DFT results

According to MACE-MPA-0 (machine-learned potential), NiNb$_2$ (space group I4/mcm, #140) (biaxially strained by +2.4% in the (100) plane) (remark: without LO-TO splitting) has a maximum zone-center phonon frequency (no LO-TO splitting) of 231 cm^-1.
According to r2SCAN+rVV10, 1T-platinum diselenide (at the lattice parameters of CrSe$_2$) (remark: without LO-TO splitting) has a maximum zone-center phonon frequency (no LO-TO splitting) of 239 cm^-1.
At the rVV10 level, GaCl$_2$I (space group P$\bar{1}$, #2) (remark: without LO-TO splitting) shows a maximum zone-center phonon frequency (no LO-TO splitting) of 386 cm^-1.
According to DFT-HSE06, alpha-manganese selenide (remark: not the ground state; without LO-TO splitting) has a maximum zone-center phonon frequency (no LO-TO splitting) of 127 cm^-1.
At the DFT-PBEsol level, ordered Cs$_{1.5}$Rb$_{0.5}$AuSb (space group Pm, #6) (remark: without LO-TO splitting) shows a maximum zone-center phonon frequency (no LO-TO splitting) of 177 cm^-1.
At the DFT-PBEsol level, Ca2HfZrSbP3 (space group Pm) (+0.5% biaxial strain in the (001) plane) (remark: without LO-TO splitting) shows a maximum zone-center phonon frequency (no LO-TO splitting) of 316 cm^-1.
According to DFT-r2SCAN, GaCuCl$_4$ (space group I$\bar{4}$, #82) (remark: doubtful: it relaxed to a cell whose proportions differ from the given one's by over 8%; without LO-TO splitting) has a maximum zone-center phonon frequency (no LO-TO splitting) of 357 cm^-1.
At the r2SCAN+D3(BJ)-ATM level, BaHSBr (space group P63mc) (on the lattice of BaHSI) (remark: without LO-TO splitting) shows a maximum zone-center phonon frequency (no LO-TO splitting) of 2695 cm^-1.
According to DFT-HSE06, Al$_3$IrLa (space group I4mm, #107) (remark: without LO-TO splitting) has a maximum zone-center phonon frequency (no LO-TO splitting) of 334 cm^-1.
According to DFT-HSE06, In$_2$Ni (space group I4/mcm, #140) (remark: without LO-TO splitting) has a maximum zone-center phonon frequency (no LO-TO splitting) of 200 cm^-1.
At the HISS level, CdO (cadmium oxide) (space group Fm$\bar{3}$m, #225) (biaxially strained by +1.2% in the (001) plane) (remark: without LO-TO splitting) shows a maximum zone-center phonon frequency (no LO-TO splitting) of 296 cm^-1. When unstrained CdO (rocksalt, Fm-3m) is measured, the highest zone-centre phonon is 262 cm⁻¹ (infrared measurements).
According to DFT-PBEsol, Au$_2$V (space group I4/mmm, #139) (remark: not the ground state; without LO-TO splitting) has a maximum zone-center phonon frequency (no LO-TO splitting) of 201 cm^-1.
At the DFT-PBEsol level, CuAu-I-type NiMn (remark: without LO-TO splitting) shows a maximum zone-center phonon frequency (no LO-TO splitting) of 256 cm^-1.
According to DFT-PBEsol, AlAsO4 (space group Cmmm) (remark: without LO-TO splitting) has a maximum zone-center phonon frequency (no LO-TO splitting) of 822 cm^-1.
According to DFT-PBEsol, Ba2ScO3 (space group Immm) (+1.5% uniaxial strain along [001]) (remark: without LO-TO splitting) has a maximum zone-center phonon frequency (no LO-TO splitting) of 456 cm^-1.
According to MACE-MPA-0+D3(BJ) (machine-learned potential), AlCdSbSe (space group R3m, #160) (biaxially strained by -2% in the (0001) plane) (remark: without LO-TO splitting) has a maximum zone-center phonon frequency (no LO-TO splitting) of 335 cm^-1.